Calculated properties

compound & space group & system & theory & remark & result & experiment \\
\hline
HfSiC2 & P63mc & at 10 GPa & DFT (PBEsol) & - & unit-cell parameter a 3.287 Å; c-axis lattice parameter 10.53 Å; theoretical density 7.769 g/cm^3; mean NN distance 1.914 Å; shortest Si–neighbor distance in the first coordination shell 1.826 Å; distance from silicon to the furthest atom in its first coordination sphere 1.960 Å & - \\
Sr2RuNbO6 & P4/mmm & +2% uniaxial strain along [110], other dimensions held & MACE-MPA-0 (machine-learned potential) & - & strain energy 3.995 meV/atom; σ (uniaxial, tension positive) 4.722 GPa & - \\
MnCdTe2 & R3m & - & DFT (PBEsol) & not the ground state & atomic volume 32.3 Å³/atom & - \\
Y2Si2O7 & P21/m & -2% uniaxial strain along [100] & revPBE & doubtful & hole conductivity effective mass (directional harmonic mean) 4.189 m₀ & - \\
SnC3O8 & C2 & on the lattice of GeC3O8 & r2SCAN meta-GGA & - & mean NN distance 1.413 Å; Sn-site bond length averaged over the 4 nearest neighbours 1.973 Å & - \\
PbCuO2 & P4/mmm & - & DFT (PBE) & - & atomic volume 14.1 Å³/atom & - \\
L12 Pt3Fe & Pm-3m & - & revPBE & not the ground state & electronic density of states near the Fermi level (within about 0.2 eV) 0.975 states/eV per atom; Fermi velocity averaged over the Fermi surface 3.347 10⁵ m/s; spin polarization ratio near the Fermi energy -31.97 %; highest spin moment of any atom 3.298 μ_B & ordered moment 3.3 μB (for Fe) \\
paraelectric LiNbO3 & R-3c & at 16 GPa & DFT (PBEsol) & - & hole conductivity effective mass (directional harmonic mean) 0.749 m₀ & - \\
epsilon-Ni3N & - & +2% biaxial strain in the (0001) plane & DFT (PBE) & - & unit-cell parameter a 4.701 Å; c-axis lattice parameter 4.210 Å; theoretical density 7.835 g/cm^3; mean NN distance 1.891 Å; shortest N–neighbor distance in the first coordination shell 1.891 Å; distance from nitrogen to the furthest atom in its first coordination sphere 1.891 Å & unstrained Ni3N (P6322): a = 4.594, c = 4.325 Å (powder X-ray diffraction); unstrained Ni3N (hexagonal, P6322): density 7.66 g/cm³ \\
ZrS2 & - & two-dimensional (2D) nanosheet, +4.8% uniaxial strain in its plane, at right angles to a shortest lattice vector & DFT-LDA & - & calculated minimum vertical band gap 1.187 eV & - \\
Mo3ReS4Se4 & P-6m2 & - & DFT-LDA & - & net spin moment 0.02 μ_B/atom & - \\
SbNiSe3 & C2/m & at 4.5 GPa & DFT-LDA & - & atomic volume 19.9 Å³/atom & - \\
GaBS2 & P-6m2 & +1.2% biaxial strain in the (0001) plane & rev-vdW-DF2 & - & atomic volume 17.6 Å³/atom & - \\
Pt10Zn3Sn3 & Amm2 & - & SevenNet-0 (machine-learned potential) & without LO-TO splitting & highest phonon wavenumber at q = 0 (without LO–TO splitting) 177 cm^-1 & - \\
anatase-type ZrO2 & I41/amd & +3% uniaxial strain along [001] & WC & - & atomic volume 14.3 Å³/atom & unstrained ZrO2 (P21/c): volume 11.70 Å³/atom (diffraction) \\
Rb3K3Ag2O2 & Pmmm & - & DFT (PBE) & - & formation energy from the elements -0.57 eV/atom & - \\
NaNbS2 & P63/mmc & -3.6% biaxial strain in the (10-10) plane & PET-MAD-S 1.6 (machine-learned potential) & - & atomic volume 16.9 Å³/atom & unstrained NaNbS2 (P63/mmc): volume 17.81 Å³/atom (diffraction) \\
TaVS2Se2 & - & two-dimensional (2D) nanosheet & DFT (PBEsol) & - & work function 5.08 eV & - \\
HfGeSi2O8 & I-4m2 & - & DFT (PBE) & - & formation energy from the elements -2.39 eV/atom & - \\
RbKCoF5 & C2/m & - & PBE+U & - & formation energy from the elements -2.70 eV/atom & - \\
InGa5Te5Se & - & two-dimensional (2D) nanosheet, +0.75% biaxial strain in its plane & RPBE & doubtful & ionization energy 5.24 eV & - \\
Pb2TiHfO6 & P4/mmm & - & LDA+U & doubtful & average electron effective mass 0.80 m₀ & - \\
ThRh2Si2 & I4/mmm & +1.2% biaxial strain in the (100) plane & DFT (PBEsol) & - & calculated VBM–CBM gap 0.00 eV & - \\
wurtzite AlSb & P63mc & - & DFT-LDA & - & atomic volume 28.4 Å³/atom & AlSb (F-43m): volume 28.86 Å³/atom (diffraction) \\
NaCl-type ScSb & - & - & r2SCAN meta-GGA & - & electronic density of states near the Fermi level (within about 0.2 eV) 0.145 states/eV per atom & - \\
GeIn2Sb2Te7 & P3m1 & on the lattice of GeBi2Sb2Te7 & rev-vdW-DF2 & - & mean NN distance 3.005 Å; In-site bond length averaged over the 6 nearest neighbours 3.058 Å & - \\
Cs2AuInCl6 & Pmn21 & - & PBE+D3 & - & average electron effective mass 0.65 m₀ & - \\
perovskite CsCdF3 & - & - & DFT (PBE) & doubtful & hole conductivity effective mass (directional harmonic mean) 1.038 m₀ & - \\
rhombohedral perovskite KNbO3 & - & - & DFT (PBEsol) & - & calculated VBM–CBM gap 2.12 eV & - \\
Ge2Sn3SiN8 & Pm & +1.5% biaxial strain in the (100) plane & r2SCAN meta-GGA & doubtful & hole conductivity effective mass (directional harmonic mean) 2.165 m₀ & - \\
LiTl2InF6 & Fm-3m & +2% uniaxial strain along [001], other dimensions held & r2SCAN meta-GGA & - & average high-frequency dielectric constant 2.904; zero-frequency electronic refractive index (directional average) 1.704; Δn (n_e − n_o) -0.003 & - \\
CsMnP & P4/nmm & spins alternating (001) planes & DFT-LDA & - & electronic density of states near the Fermi level (within about 0.4 eV) 0.915 states/eV per atom; highest spin moment of any atom 1.497 μ_B & CsMnP (P4/nmm): ordered moment 3.55 μB (powder, for Mn, 5 K, neutron diffraction) \\